1T-PtS2 (space group P-3m1) by rVV10 -> volume 19 Å³ per atom [experiment: volume = 18.26 Å³/atom (diffraction)]
Mg2 Ni9 Zr1 (space group R-3m, rhombohedral), Ti incorporated on the Zr sublattice (TiZr), 1-in-4 replacement by r2SCAN -> density of states within about 0.4 eV of the Fermi level 0.877 states/eV per atom
Al2 Ga1 Ir2 La2 (space group C2/m, monoclinic) by HSE06 -> energy of formation -0.9 eV per atom
Bi3 Sb1 Y4 (space group P2/c, monoclinic) by r2SCAN -> lattice constant a 7.708 Å, lattice constant b 8.903 Å, lattice constant c 7.707 Å